Task: estimate the DFT-PBEsol result for δ-molybdenum mononitride (P63mc, no. 186) (-3% biaxial strain in the (0001) plane).
Answer: lattice constant a 5.511 Å, lattice constant c 5.732 Å, density 9.689 g/cm³, mean distance to the nearest neighbour 2.122 Å, shortest distance from N to its first shell of neighbours 2.111 Å and longest distance from N to its first shell of neighbours 2.173 Å
Measurements on unstrained MoN (hexagonal) find a density of 9.2 g/cm³ (298 K). Measurements on unstrained MoN (hexagonal, N superlattice, P63mc) find a = 5.725, c = 5.608 Å.

Q: What does DFT-PBE give for oP10-iron tetraboride?
A: The lattice constant a is 4.523 Å, the lattice constant b is 5.283 Å, the lattice constant c is 3.003 Å, the density is 4.585 g/cm³ and the mean distance to the nearest neighbour is 1.765 Å.
Experiment gives FeB4 (Pnnm) a = 4.579, b = 5.298, c = 2.999 Å (orthorhombic Pnnm, single crystal X-ray diffraction, on the paper's own axes).